Computed values

compound & symmetry & observed & theory & cell volume per atom [Å³ per atom] \\
\hline
monoclinic titanium tetrachloride & P2/c & TiCl4 (P21/c): volume = 29.62 Å³/atom (150 K, diffraction) & PET-MAD-S 1.6+D3(BJ) (machine-learned potential) & 24.8 \\